First-principles data

α-spodumene (LiAlSi2O6)
functional: RPBE
formation energy: -2.59 eV per atom
observed: formation enthalpy -730.1 kcal/mol (α spodumene, 298 K)

Al2SiO4(OH)2 [#62]
functional: HSE06+D3
formation energy: -2.56 eV per atom

cubic Laves phase GdPt2
functional: DFT-HSE06
formation energy: -1.16 eV per atom
observed: formation enthalpy -299.9 kJ/mol (powder, direct synthesis calorimetry)

Y2Fe14B [P42/mnm]
functional: DFT-PBEsol
formation energy: -0.07 eV per atom

LiOH [#129]
functional: HSE06+D3
formation energy: -1.66 eV per atom
observed: formation enthalpy -487.23 kJ/mol, or -1.6833 eV/atom (298 K)

Pd3Pb [Pm-3m]
functional: PET-OMATPES (a learned potential that was trained on r²SCAN), at its own relaxed structure and not DFT's
formation energy: -0.30 eV per atom
observed: formation enthalpy -118 kJ/mol (give or take 0.032, by direct synthesis calorimetry)

rock-salt LaSe [#225]
functional: vdW-DF2
formation energy: -1.99 eV per atom
observed: formation enthalpy -398.5 kJ/mol (298 K)

C15 YIr2
functional: revPBE+D3
formation energy: -0.77 eV per atom
observed: formation enthalpy -178 kJ/mol (give or take 0.029, by direct-synthesis calorimetry)

chalcopyrite MgSiP2 [#122]
functional: DFT-r2SCAN
formation energy: -0.53 eV per atom

Ag8SnSe6 [#31]
functional: r²SCAN+rVV10, corrected for spin-orbit coupling
remark: it relaxed far from the starting structure
formation energy: -0.19 eV per atom
observed: formation enthalpy -320.4 kJ/mol (EMF with Ag4RbI5 solid electrolyte)

c-BAs
functional: optB88-vdW
formation energy: -0.04 eV per atom

Pb2VO2(SeO3)2Cl [P21]
functional: r²SCAN0
formation energy: -1.44 eV per atom

Heusler Co2TiAl [#225]
functional: DFT (LDA)
formation energy: -0.68 eV per atom
observed: formation enthalpy -220 kJ/mol (powder, 298 K, high-temperature direct synthesis calorimetry)

Zn2MoO4(TeO3) [#4]
functional: MS2
formation energy: -1.55 eV per atom

paraelectric SbSI
functional: LAK
formation energy: -0.33 eV per atom
observed: SbSI (phase not stated): formation enthalpy -25.4 kcal/mol (vapour pressure measurement)

InPS4 [#82]
functional: r²SCAN+D4
formation energy: -0.50 eV per atom

YNiSi3 [#65]
functional: r²SCAN+D4
formation energy: -0.73 eV per atom

Ba3GeS5 [#62]
functional: RPBE
formation energy: -1.55 eV per atom

Cd4As2Br3 [#205]
functional: PBE+D3
formation energy: -0.46 eV per atom

Mo2C [Pbcn]
functional: BEEF-vdW, with its ensemble's spread
formation energy: -0.11 eV per atom
observed: formation enthalpy -52.3 kJ/mol (orthorhombic, 298 K)

VCo3 [#194]
functional: DFT (LDA)
formation energy: -0.28 eV per atom

CeMoO4Cl [#7]
functional: rev-vdW-DF2
formation energy: -2.62 eV per atom

rock-salt KH
functional: DFT-HSE06
formation energy: -0.22 eV per atom
observed: formation enthalpy -14.5 kcal/mol (single crystal)

AlB2-type UB2
functional: r²SCAN-L
formation energy: -0.58 eV per atom
observed: formation enthalpy -161.5 kJ/mol (298 K)